Computed values

Within r2SCAN+D3, BaV6O11 (P63/mmc) is found to have a V/N of 10.6 Å³ per atom.

Within BLYP, AlH3 (R-3c) is found to have a unit-cell edge length a of 4.767 Å and a unit-cell edge length c of 11.848 Å. Measurements on it find a = 4.449, c = 11.804 Å (α).

Within GGA-PBEsol, YBCO (Ba2YCu3O7) is found to have a Cu spin moment of 0.00 μ_B.

Tl6SeI4 (P4/mnc) (on the r2SCAN+rVV10 structure) was studied in G0W0@r2SCAN, plus r2SCAN's shift by spin-orbit coupling, where its calculated lowest direct bandgap equals 2.23 eV. Experimentally, it has a band gap of 1.86 eV.

Within DD-RSH-CAM with spin-orbit coupling, defect chalcopyrite HgGa2S4 (I-4) (single point on the r2SCAN geometry) is found to have a calculated VBM–CBM gap of 3.12 eV. When it is measured, the band gap is 2.84 eV (single crystal, photoelectric measurements).

CdI2-type FeI2 was studied in vdW-DF3-opt2, where its Fe spin moment equals 3.38 μ_B. In experiments on FeI2 (P-3m1), the ordered moment is 3.7 μB (for Fe).

Within r2SCAN+D3, B2 LuIr (Pm-3m) is found to have a unit-cell edge length a of 3.319 Å. In experiments on LuIr (Pm-3m), a = 3.33 Å (CsCl type).

Tl2SeO4 (Pnma) was studied in revPBE (remark: it relaxed far from the starting structure), where its unit-cell edge length a equals 8.119 Å, its length of lattice vector b equals 6.094 Å and its unit-cell edge length c equals 17.865 Å. Measurements on Tl2SeO4 (Pnma) find a = 7.939, b = 6.084, c = 10.965 Å (diffraction, on the paper's own axes).

rutile-type FeF2 was studied in r2SCAN-L, where its Fe spin moment equals 3.35 μ_B. Experiment gives it an ordered moment of 4 μB (for Fe, 23 K).

Within vdW-DF-cx, wurtzite CdSe (remark: without LO-TO splitting) is found to have a maximum zone-center phonon frequency (no LO-TO splitting) of 184 cm⁻¹.

Within r2SCAN+rVV10, ZrSiO4 (I41/amd) is found to have a B_0 of 232 GPa. Experiment gives it a bulk modulus of 227 GPa (zircon, tetragonal, single crystal, high-pressure single-crystal XRD).

Within HSE, ferberite (FeWO4) (P2/c) is found to have a unit-cell edge length a of 4.752 Å, a length of lattice vector b of 5.725 Å, a unit-cell edge length c of 4.967 Å and a lattice parameter β of 89.76 °. In the lab, it shows a = 4.725, b = 5.696, c = 4.95 Å (neutron powder diffraction, on the paper's own axes).